DFT-r2SCAN predicts that HfV$_2$ (space group I4/mmm, no. 139) has a formation energy of 0.0 eV/atom.

r2SCAN+U shifted to the HSE06 gap predicts that Ba3CoSn2O9 (space group P-3m1) has a calculated onset above band gap of 0.15 eV, an onset of direct absorption at 10 per μm of 1.85 eV, a direct absorption at 589 nm of 25 per μm and an efficiency of an ideal solar cell 0.5 μm thick by direct absorption of 26.1 %.

DFT-r2SCAN gives LaRh2Ga5 (space group Immm) a states at the Fermi level of 0.39 per eV per atom.

DFT-r2SCAN gives CaLaNi$_8$B$_2$ (space group P6/mmm, no. 191) a permittivity at 633 nm (ε1) of -2.4 and a permittivity at 633 nm (ε2) of 25.

DFT-r2SCAN gives IrZn$_2$ (space group I4/mmm, no. 139) a unscreened plasma energy of free electrons of 5.78 eV, a least unscreened plasma energy over polarisations of 5.48 eV, a lowest plasmon of 14.03 eV, a plasmonic quality −ε1/ε2 at 633 nm of 0.09, a sunlight absorbed by an opaque piece of 45 % and a daylight through a 10 nm film of 28 %.

r2SCAN+rVV10 shifted to the HSE06 gap gives PbZnO$_2$ (space group Pmn2$_1$, no. 31) a refractive index at long wavelengths of 2.23, an electronic permittivity of 4.98, a refractive index at 589 nm of 2.35, a birefringence at long wavelengths of 0.105, a birefringence at 589 nm of 0.115 and a Abbe number of 14.

When NaPTeO5 (P-1) is measured, the band gap is 3.83 eV (powder, 298 K, UV-vis-NIR diffuse reflectance). DFT-HSE06 predicts that NaPTeO$_5$ (space group P$\bar{1}$, no. 2) has a calculated least direct gap of 5.19 eV, a calculated band gap with spin-orbit coupling of 5.03 eV and a calculated least direct gap with spin-orbit coupling of 5.13 eV.

DFT-r2SCAN gives V3Co4B7 (space group Cmcm) a nearest neighbours (B–B) of 1.69 Å, a nearest neighbours (Co–B) of 1.95 Å and a nearest neighbours (V–B) of 2.24 Å.